First-principles data

In experiments on unstrained FeTiO3 (R-3), the ordered moment is 4 μB (for Fe, approximate, neutron diffraction). At the HSE06 level, FeTiO3 in R3c (in the ScFeO3 lattice) shows a largest spin moment on one atom of 3.700 μB. At the LDA level, Ge2V2Te5 in P-3m1 shows a net magnetic moment of 0.46 μB per atom. At the PBEsol level, Ce2BiO2 in I4/mmm (+3% biaxial strain in the (100) plane) shows a net magnetic moment of 0.24 μB per atom. Experimentally, TaLiO3 (R3c) has a volume of 10.56 Å³/atom (diffraction). According to r2SCAN, TaLiO3 in Cmcm has a volume of 14.0 Å³ per atom. According to PBEsol, In2Sc4YN7 in R3m (-1% equibiaxial strain in (11-20)) has a lattice constant a of 3.237 Å, a lattice constant c of 54.43 Å, a density of 5.971 g/cm³, a mean distance to the nearest neighbour of 2.250 Å, a shortest distance from Y to its first shell of neighbours of 2.323 Å and a longest distance from Y to its first shell of neighbours of 2.356 Å. At the PBEsol level, PtLi8O6 in R-3 (at p = 5 GPa) shows a change in volume of -4.250 %. As measured, AlN (hexagonal, P63mc) has a formation enthalpy of -318 kJ/mol (298 K). According to revPBE+D3(BJ), AlN in Pa-3 (remark: doubtful: it includes the strain energy of another functional's geometry) has a formation energy of -1.11 eV per atom. According to TPSS, hcp Ta in P63/mmc (remark: doubtful: it includes the strain energy of another functional's geometry) has an energy relative to the bcc structure of 290.4 meV/atom.